Within rev-vdW-DF2, AgTe3 (Im-3m) is found to have a cell volume per atom of 28.4 A^3/atom. In the lab, AgTe3 (R3m) shows a volume of 28.44 Å³/atom (diffraction).

Within r2SCAN, Ti2Fe2NiSi (Ama2) is found to have a computed band gap Eg of 0.00 eV.

Within r2SCAN, Y2MnFe3 (R-3m) is found to have a mass per unit volume of 6.42 g cm⁻³, a formation energy with respect to competing phases of 98 meV atom⁻¹, an E_coh of 4.18 eV atom⁻¹ and a density of states at the Fermi level of 0.84 per eV per atom.

Within r2SCAN, Cs3GaTe3 (P-62m) is found to have a cell volume per atom of 50.0 A^3/atom.

RbSrBr3 (Cmcm) was studied in r2SCAN+rVV10, where its mass per unit volume equals 3.81 g cm⁻³, its formation energy with respect to competing phases equals 17 meV atom⁻¹ and its E_coh equals 3.70 eV atom⁻¹.

Within r2SCAN+U, MnOF (Pna21) is found to have a cell volume per atom of 10.6 A^3/atom.

Within r2SCAN+U, KCrV3O5 (Pm) is found to have a largest local moment of 2.46 μ_B, a magnetic polarization J of 0.00 T and a min(E_non-FM) − EFM of -194 meV per magnetic atom.

Ni3Cr2F12 (R-3) was studied in PBE, where its largest local moment equals 2.22 μ_B, its magnetic polarization J equals 0.00 T and its min(E_non-FM) − EFM equals -38 meV per magnetic atom.

Within r2SCAN+rVV10, kotulskite (PdTe) (P63/mmc) is found to have a mass per unit volume of 9.07 g cm⁻³, a formation energy with respect to competing phases of 14 meV atom⁻¹, an E_coh of 3.84 eV atom⁻¹ and a density of states at the Fermi level of 0.52 per eV per atom. When it is measured, the density is 9.18 g/cm³ (kotulskite, nickeline type) and the cohesive energy is 626 kJ/mol (heats of formation).

Within r2SCAN+U linear response, CoFeF6 (P21/c) (transition: Néel) is found to have a linear-response MFA antiferromagnetic transition temperature T_N of 513 K, a linear-response Curie–Weiss temperature ΘCW of -464 K, a spin-wave bandwidth (linear response) of 73 meV and a linear-response magnon speed of 20.9 km s⁻¹.

CsTl4F5 (Cmcm) was studied in r2SCAN, where its mass per unit volume equals 7.43 g cm⁻³, its formation energy with respect to competing phases equals 44 meV atom⁻¹ and its E_coh equals 3.37 eV atom⁻¹.

Within DD-RSH-CAM with spin-orbit coupling, NaZn2InS4 (R-3m) is found to have a computed band gap Eg of 3.82 eV.